Calculated properties

Calculations on Pt2NbS4Te2 [C2/m, no. 12] with rev-vdW-DF2 yield a mean density of states in a window of roughly ±0.2 eV centred on E_F of 0.612 states/eV per atom.
With r2SCAN, we obtain for Pb4BaTe5 [Immm, no. 71] (remark: doubtful) a hole conductivity effective mass (directional harmonic mean) of 0.190 m0.
Experiment gives BaZr0.5Sn0.5O3 (alloy, Pm-3m) a band gap of 4.2 eV (UV-vis diffuse reflectance at room temperature). With PBE0@PBE, we obtain for SnZrBa2O6 [P4/mmm, no. 123] a calculated E_g (direct) of 5.075 eV.
With PBEsol, we obtain for MoRbBr6 [R-3m, no. 166] a calculated energy band gap of 0.00 eV.